| Compound | Space group | Case | Method | Volume [Å³/atom] | experimental value |
|---|---|---|---|---|---|
| monoclinic Sr6SeTe5 | C2/m, No. 12 | - | DFT (PBEsol) | 35.0 | - |
| tetragonal ZnBeS2 | P-4m2, No. 115 | at 1.5 GPa | SCAN | 16.5 | - |
| NbTa2VC2 | Pm | - | DFT (PBEsol) | 13.0 | - |
| orthorhombic Al4CuRu3 | Pmmm, No. 47 | - | MACE-MPA-0 (machine-learned potential) | 13.5 | - |
| rhombohedral W2Ta5 | R-3m, No. 166 | - | DFT-LDA | 16.7 | - |
| YSeF | P4/nmm | - | r2SCAN meta-GGA | 17.7 | YSeF (Pnma): volume 21.28 Å³/atom (diffraction) |
| Sb2GeO5 | Cmc21 | - | r2SCAN meta-GGA | 14.4 | - |
| rhombohedral GaCuPdBa | R3m, No. 160 | - | PET-MAD-S 1.6 (machine-learned potential) | 23.3 | - |